Compound	Space group	Case	Functional	Remark	Result	expt.
Ag₂ScGaSSe₃	P1, #1	-	r2SCAN meta-GGA	doubtful	hole mass (harmonic mean over directions) 1.079 m_e	-
TaPd₃Si₂	P4/mmm, #123	-	HSE06 hybrid DFT	-	density of states within about 0.4 eV of the Fermi level 0.492 states/eV per atom	-
Ga₃P₂As	P3m1, #156	-	WC	-	volume 21.4 Å³/atom	-
hcp Ru	P63/mmc	+1% uniaxial strain along [1-100]	r2SCAN meta-GGA	-	lattice constant a 2.720 Å; lattice constant c 4.259 Å; density 12.38 g/cm³; mean distance to the nearest neighbour 2.642 Å; shortest distance from Ru to its first shell of neighbours 2.642 Å; longest distance from Ru to its first shell of neighbours 2.720 Å	unstrained Ru (P63/mmc): density = 12370 kg/m³ (293 K); unstrained Ru (hcp, P63/mmc): a = 2.7, c = 4.28 Å
BaSrCa₂Si₂	Pmn2₁, #31	-	SevenNet-l3i5+D3(BJ) (machine-learned potential)	-	volume 30.5 Å³/atom	-
AgCd2AlS4	I-42m	-	r2SCAN meta-GGA	-	density 4.353 g/cm³; mean distance to the nearest neighbour 2.370 Å; lattice constant a 5.817 Å; lattice constant c 11.00 Å; mean distance from the Cd site to its 4 nearest neighbours 2.539 Å	-
TaRu₅Si₄	P4/mmm, #123	-1.5% biaxial strain in the (110) plane	r2SCAN meta-GGA	-	density of states within about 0.2 eV of the Fermi level 0.329 states/eV per atom; mean in-plane stress, positive in tension -6.405 GPa	-
Al4N3P	P3m1	-	DFT (PBEsol)	-	elastic constant C33 275.2 GPa; elastic constant C44 63.26 GPa; Poisson's ratio (Hill average) 0.294; Vickers hardness (empirical estimate) 10.85 GPa; longitudinal speed of sound in a polycrystal 9.051 km/s; transverse speed of sound in a polycrystal 4.886 km/s	-
AgAlSiTe₄	I4̄, #82	-	DFT (PBEsol)	-	elastic Debye temperature 202.0 K	-
rock-salt zinc oxide	-	+1.5% uniaxial strain along [001], other dimensions held	r2SCAN meta-GGA	-	calculated smallest direct gap 2.740 eV	unstrained ZnO (P63mc): band gap = 3.37 eV (powder, 10 K, photoluminescence)
KNa₃Pt₂H₄	P4̄m2, #115	-	DFT-LDA	-	energy of formation -0.28 eV/atom	-
PdSe2Br6	P-1	at 3 GPa	r2SCAN+D3(BJ)	-	lowest optical phonon at the zone centre (negative if imaginary) 48.60 cm⁻¹	-
ScAu₄Sn	P6/mmm, #191	-	DFT (PBEsol)	-	elastic constant C33 132.2 GPa; elastic constant C44 13.01 GPa; Poisson's ratio (Hill average) 0.446; longitudinal speed of sound in a polycrystal 3.119 km/s; transverse speed of sound in a polycrystal 0.978 km/s; elastic Debye temperature 124.5 K	-
CdAs₂ (cadmium diarsenide)	I4₁22, #98	-4.5% biaxial strain in the (110) plane	HSE06 hybrid DFT	without LO-TO splitting	top optical phonon 276 cm-1	-
Ta₅Zn	P6̄2m, #189	-	optB86b-vdW	-	energy of formation 0.23 eV/atom	-
SrCuO₂	Cmcm, #63	+3.6% shear strain between [010] and [001]	DFT (PBEsol)	-	lowest optical phonon at the zone centre (negative if imaginary) 83.12 cm⁻¹	-
Bi2OS2	P4/nmm	-	DSH+SOC	-	calculated smallest direct gap 0.558 eV	band gap = 0.99 eV (tetragonal layered, CeOBiS2 type, powder, diffuse reflectance)
FrInS₂	C2/c, #15	-	DFT (PBEsol)	-	mean electronic relative permittivity 4.116; long-wavelength refractive index (mean over directions) 2.029	-
Mo₃AlNi₂	P3m1, #156	-	DFT (PBEsol)	without LO-TO splitting	top optical phonon 366 cm-1	-
K₃HCl₂	P3̄m1, #164	-1.5% uniaxial strain along [11-20]	r2SCAN meta-GGA	-	energy relative to the unstrained cell 0.413 meV/atom; uniaxial stress, positive in tension -0.308 GPa	-
RbSnAlF6	P1	on the lattice of CsSnAlF6	DFT (PBEsol)	-	static permittivity 16.3	-
CuPd₂Sn	Fm3̄m, #225	-	DFT (PBEsol)	-	lowest optical phonon at the zone centre (negative if imaginary) 126.6 cm⁻¹	-
Hf₂S (dihafnium sulfide)	P6₃/mmc, #194	-	r2SCAN meta-GGA	-	shear modulus (Hill average) 84.53 GPa; Young's modulus (Hill average) 211.9 GPa; elastic constant C11 222.4 GPa; elastic constant C12 90.92 GPa; elastic constant C13 93.69 GPa; elastic constant C33 297.4 GPa	-
Mg3HgO4	Imm2	-	MACE-MPA-0 (machine-learned potential)	-	lowest optical phonon at the zone centre (negative if imaginary) 64.10 cm⁻¹	-